## Be3 Cd4 Se1 Te6 (Cm)
DFT-PBEsol results
CBM effective mass: 0.13 m0

## Ge1 Ni1 (P6_3/mmc)
DFT (LDA) results
density of states N(E) averaged over approximately EF ± 0.2 eV: 0.463 states/eV per atom
average Fermi velocity: 7.200 10⁵ m/s
relative energy E_rel (reference: Pnma structure): 35.87 meV per atom

## TiO2 (P3221), +2.4% biaxial strain in the (0001) plane, other dimensions held
DFT-PBE results
calculated lowest direct bandgap: 3.204 eV
measured: unstrained TiO2 (anatase, I41/amd): smallest direct gap = 3.5 eV

## skutterudite LaFe4As12
DFT-PBE results
magnetic moment: 0.04 μ_B/atom
measured: saturation moment per atom = 0.00353 μB (filled skutterudite)

## Cu3 K1 Mn1 S4 (P-43m)
MACE-MPA-0 (machine-learned potential) results
lowest optical phonon frequency at Γ (imaginary shown as negative): 31.18 cm-1

## C6 Ge1 Si5 (P3m1), +3% uniaxial strain along [11-20]
GLLB-SC results
orientationally averaged effective hole mass (harmonic average): 0.581 m0

## L10 NiFe (P4/mmm), started as Cmmm
DFT (LDA) results
V/N: 10.3 A^3/atom
measured: volume = 11.49 Å³/atom (diffraction)

## Hf1 O2 (Pbcn)
DFT-PBEsol results
CBM effective mass: 0.97 m0

## Cu (Fm-3m)
DFT-PBE results
V/N: 11.8 A^3/atom
measured: volume = 11.49 Å³/atom (180 K, diffraction)

## Ag1 Mo1 (Cmmm)
MACE-MPA-0 (machine-learned potential) results
bulk elastic modulus: 183 GPa

## Bi1 Ti3 (P6_3/mmc)
DFT-HSE06 results
calculated bandgap: 0.00 eV
measured: Bi1 Ti3 (phase not stated): band gap = 0 eV (a metal, no gap)

## Nb1 O5 Ta1 (Pmn2_1), +3% biaxial strain in the (001) plane
optB88-vdW results
calculated bandgap: 2.37 eV

## Al1 Ga1 Sb2 (P-4m2)
optB88-vdW results
bulk elastic modulus: 46 GPa

## ScAlN2 (C2/m)
DFT-PBEsol results
remark: without LO-TO splitting
highest phonon wavenumber at q = 0 (without LO–TO splitting): 711 cm-1

## KCrAs2S7 (C2)
DFT-PBEsol results
formation energy per atom: -0.37 eV atom⁻¹

## B5 In1 N6 (P-6m2)
PBE+D3(BJ) results
remark: doubtful
density of states N(E) averaged over approximately EF ± 0.4 eV: 0.078 states/eV per atom

## Ba2ScBiO6 (P4/mmm)
MACE-MPA-0 (machine-learned potential) results
remark: without LO-TO splitting
highest phonon wavenumber at q = 0 (without LO–TO splitting): 567 cm-1

## Ge7 Pb1 (Amm2)
rev-vdW-DF2 results
remark: without LO-TO splitting
highest phonon wavenumber at q = 0 (without LO–TO splitting): 258 cm-1

## Ni5Zn2Al3 (P4/mmm)
DFT-PBEsol results
density of states N(E) averaged over approximately EF ± 0.2 eV: 0.511 states/eV per atom

## MoSSe, sheet, +1.2% biaxial strain in its plane
DFT-PBEsol results
CBM depth below vacuum: 4.09 eV

## Li2MnFeO4 (I-4m2), +2% uniaxial strain along [110]
PET-OMat-S (machine-learned potential) results
V/N: 9.3 A^3/atom

## B1 SiC
DFT-PBE results
remark: doubtful: it includes the strain energy of another functional's geometry
E − E(P63mc, form 1): 741.0 meV per atom

## CuPt-ordered InGaSb2 (R3m)
MACE-MPA-0 (machine-learned potential) results
V/N: 33.0 A^3/atom

## orthorhombic Ba2SiO4 (Pnma), at 1.5 GPa
DFT-PBEsol results
lattice parameter a: 7.430 Å
unit-cell parameter b: 5.712 Å
unit cell dimension c: 10.11 Å
theoretical density: 5.675 g/cm³
average distance from each atom to its closest neighbor: 1.921 Å
shortest O–neighbor distance in the first coordination shell: 1.635 Å
measured: Ba2SiO4 (Pnma): a = 7.513, b = 5.772, c = 10.225 Å (diffraction, on the paper's own axes); Ba2SiO4 (Pnma) at ambient pressure: density = 5.4 g/cm³